Calculated properties

r2SCAN meta-GGA run on rubidium palladium fluoride (RbPdF4) (space group C2/c) finished: volume = 16.0 Å³ per atom
r2SCAN meta-GGA run on intermetallic NbCoGa5 (space group P4/mmm) finished: volume = 15.2 Å³ per atom
r2SCAN meta-GGA run on scandium hafnium zirconium nitride (ScHf2Zr3N6) (space group C2/m) finished: volume = 11.8 Å³ per atom
r2SCAN+rVV10 run on calcium scandium hafnium antimonide (Ca2ScHfSb4) (space group P2/m) finished: volume = 27.9 Å³ per atom
r2SCAN meta-GGA run on niobium molybdenum antimonide (Nb4MoSb4) (space group I4/m) finished: volume = 21.2 Å³ per atom
r2SCAN meta-GGA run on AlOsO4 (space group I41md) finished: volume = 9.9 Å³ per atom
r2SCAN meta-GGA run on Sc5Mg2Rh2Pd (space group P4/mbm) finished: volume = 20.5 Å³ per atom
r2SCAN+rVV10 run on cesium mercury americium selenide (CsHgAmSe3) (space group Cmcm) finished: volume = 31.6 Å³ per atom
r2SCAN+rVV10 run on RbPBr3 (space group P-1) finished: volume = 33.5 Å³ per atom
r2SCAN+rVV10 run on C4H12GaNO (space group P21/c) finished: volume = 8.6 Å³ per atom [measured: volume 9.16 Å³/atom (153 K, diffraction)]
r2SCAN+U run on lanthanum nickel iridium oxide (La2NiIrO6) (space group P-1) finished: volume = 12.3 Å³ per atom
r2SCAN meta-GGA run on Ca3MgAu4 (space group P4/mmm) finished: volume = 22.0 Å³ per atom